A neutral F_i center in Cu2GeMnSe4 (space group Pmn21) (32-atom cell, from the pure elements) was studied in vdW-DF-C09 (remark: doubtful: it includes the strain energy of another functional's geometry), where its E_f equals -2.72 eV.

Within hybrid DFT (HSE06), the (11-20) surface of Al4AsSb3 (space group P3m1) (8.5 Å film) is found to have a calculated direct gap Eg,dir of 1.912 eV.

The (100) surface of NaAlSe2 (space group I4/mcm) (7.5 Å film) was studied in hybrid DFT (HSE06), where its calculated direct gap Eg,dir equals 3.526 eV.

Within r²SCAN+rVV10, a neutral v_O center in lead palladium oxide (space group Imma) (32-atom cell) (remark: doubtful: the average over energy may be far from the value at the Fermi level itself, and can even change the other way) is found to have a N(E) within ~0.4 eV of EF of 0.102 states/eV per atom.

A Bi_Sb center in rosiaite-type manganese antimonate (8.33% Bi) was studied in r²SCANh, where its calculated maximum gap around the Fermi energy equals 1.756 eV, its calculated electronic gap between occupied and empty levels equals 1.756 eV, its cell spin magnetic moment equals 30 Bohr magnetons and its maximum spin magnetic moment on a single atom equals 4.510 Bohr magnetons. As measured, MnSb2O6 (P321) has a band gap of 1.78 eV (nanostructure, photoacoustic spectroscopy).

Within LDA (VWN), NiSi3Zr3 (space group C2/m) is found to have a N(E) within ~0.4 eV of EF of 0.502 states/eV per atom.

Within rev-vdW-DF2, Sn2Te8TiZr (space group Cm) is found to have an atomic volume of 30.8 Å³ per atom.

Within PET-MAD-S 1.6 (machine-learned potential), Al5AsPSb3 (space group Imm2) is found to have an atomic volume of 26.2 Å³ per atom.

An In_Ge center in Fe3GeSn2 (space group P6/mmm) (1 in 6) was studied in WC (remark: not the ground state), where its N(E) within ~0.4 eV of EF equals 0.857 states/eV per atom, its spin polarization near the Fermi level equals -29.32 % and its maximum spin magnetic moment on a single atom equals 1.976 Bohr magnetons.

Ag2BaSn3 (space group P6/mmm) was studied in WC, where its N(E) within ~0.4 eV of EF equals 0.390 states/eV per atom.

Be2PbSb4Sn (space group I-4) was studied in DFT (r2SCAN), where its N(E) within ~0.4 eV of EF equals 0.096 states/eV per atom and its mixing energy relative to BeSnSb2 and BePbSb2 in the I-42d structure equals 1.091 meV per atom.

Within HSE03, a neutral v_La center (3-fold site) in As5La8P (space group I-4) (28-atom cell) is found to have a N(E) within ~0.4 eV of EF of 0.697 states/eV per atom.

Within DFT (r2SCAN), AgCCa2Ir (space group P4/mmm) is found to have a N(E) within ~0.4 eV of EF of 0.338 states/eV per atom.

Bi substituting for Sn in Pt2Sn3 (space group R-3c) (1 in 18) was studied in rev-vdW-DF2, where its N(E) within ~0.4 eV of EF equals 0.413 states/eV per atom.

Within DFT (r2SCAN), AsPt5Zn (space group P4/mmm) is found to have an a of 3.923 Å and a c lattice constant of 7.123 Å.

Fe4Rh5Zn (space group P4/mmm) was studied in hybrid DFT (HSE06), where its calculated band gap equals 0.00 eV.

Within optPBE-vdW, a slab model of the (100) surface of FeMoNiPt (about 7 Å thick) is found to have a work function Φ of 4.90 eV.

A neutral Sn_i center in Mg4O8SiSn (space group P3m1) (42-atom cell, from the pure elements) was studied in hybrid DFT (HSE06), where its E_f equals 3.74 eV.

A Hf_V center (site 1 of 2) in C6NbTa3V2 (space group P4mm) (1 in 8) was studied in hybrid DFT (HSE06), where its substitutional energy equals -1.31 eV.

Within hybrid DFT (HSE06), AsSb4Y5 (100) (space group I4/mmm) (8.6 Å film) is found to have a N(E) within ~0.2 eV of EF of 0.096 states/eV per atom.

Within DFT (r2SCAN), the (100) surface of WP2 (space group C2/m) (11.1 Å film) is found to have a N(E) within ~0.2 eV of EF of 0.397 states/eV per atom.

InGaSeTe (space group P63mc) was studied in HISS+SOC, where its electron effective mass equals 0.14 m_e.

Within DFT (PBEsol), fcc nickel (111) (14.0 Å film) (remark: doubtful) is found to have a magnetization M of 0.64 μB/atom.

Within MACE-MPA-0 (machine-learned potential), Hf2N5Ti2V (space group R-3m) is found to have a C44 of 153.7 GPa and a Poisson's ratio from the Hill-averaged bulk and shear moduli of 0.278.